## Cu₃NbTe₂Se₂ [Cmm2]
r²SCAN results
atomic volume: 25 Å³ per atom

## Na4SiSe3S [P21]
GGA-PBE results
atomic volume: 26 Å³ per atom

## BaGe [Cmcm]
GGA-PBE results
atomic volume: 34 Å³ per atom
experiment: volume = 32.45 Å³/atom (diffraction)

## beta-FeSe [P4/nmm], treated as non-magnetic
r²SCAN results
atomic volume: 19 Å³ per atom
experiment: FeSe (P4/nmm): volume = 19.65 Å³/atom (293 K, diffraction)

## A15 V₃Ir [Pm3̄n]
r²SCAN results
atomic volume: 13 Å³ per atom
experiment: volume = 13.70 Å³/atom (diffraction)

## V7Os5Be4 [P2]
r²SCAN results
atomic volume: 12 Å³ per atom

## AgLaTi₂O₆ [R32]
r²SCAN results
atomic volume: 12 Å³ per atom

## B₂O₃ [I2₁3]
r²SCAN results
atomic volume: 16 Å³ per atom
experiment: B2O3 (P3121): volume = 9.05 Å³/atom (diffraction)

## CaMg₃Zn₂P₄ [P3̄m1]
r²SCAN results
atomic volume: 19 Å³ per atom

## KSmSe4 [P4/nbm]
GGA-PBE results
atomic volume: 28 Å³ per atom

## Na₂FeO₃ [C2/c]
r2SCAN+U results
atomic volume: 13 Å³ per atom

## rhombohedral perovskite KNbO₃
GGA-PBE results
atomic volume: 13 Å³ per atom
experiment: KNbO3 (P4mm): volume = 12.98 Å³/atom (diffraction)